Simulation summary

| crystal | symmetry | system | theory | result | experiment |
|---|---|---|---|---|---|
| tetragonal yttrium scandium niobium germanide YScNb₂Ge₂ | P4mm | - | DFT-PBEsol | c-axis resistivity–mean free path product 10.44 10⁻¹⁶ Ω m² | - |
| orthorhombic AgCNTe | Pnnm | - | M06-SX | theoretical smallest direct gap 3.013 eV | - |
| rhombohedral sodium aluminum selenide NaAlSe₂ | R3̄m | - | MACE-MPA-0 (machine-learned potential) | atomic volume 21.1 Å³ per atom | NaAlSe2 (C2/c): volume = 24.88 Å³/atom (diffraction) |
| HfIr2Cu | I4/mmm | - | DFT (r2SCAN) | ρ 17.24 g cm⁻³; nearest-neighbor distance averaged over all atoms 2.738 Å; a 4.039 Å; length of lattice vector c 7.398 Å; mean bond length between the Hf site and its 12 nearest neighbours 2.778 Å | - |
| rhombohedral SrGeF₆ (strontium hexafluorogermanate) | R3̄ | - | DFT-PBEsol | mean electronic dielectric constant ε∞ 1.966; n_avg (long-wavelength limit, mean over directions) 1.402; linear birefringence (e-ray index minus o-ray index) 0.005 | - |
| rhombohedral BaMg₃C₄N₈ | R3̄m | - | DFT-PBEsol | elastic tensor component C33 248.8 GPa; elastic tensor component C44 8.77 GPa; highest phonon frequency at q = 0 for the cell used in the calculation 2096 1/cm; Poisson's ratio (Hill) 0.363 | - |
| hexagonal sodium iridium telluride NaIrTe₂ | P6₃/mmc | biaxially strained by -0.75% in the (0001) plane | hybrid DFT (HSE06) | a 3.994 Å; length of lattice vector c 14.91 Å; ρ 7.584 g cm⁻³; nearest-neighbor distance averaged over all atoms 2.829 Å; shortest center-to-vertex distance in the Na coordination polyhedron 3.324 Å; longest Na bond length in the first coordination shell 3.324 Å | - |
| orthorhombic tungsten vanadium boride W₂VB₄ | Immm | - | DFT-PBEsol | Debye temperature from elastic constants 669.8 K | - |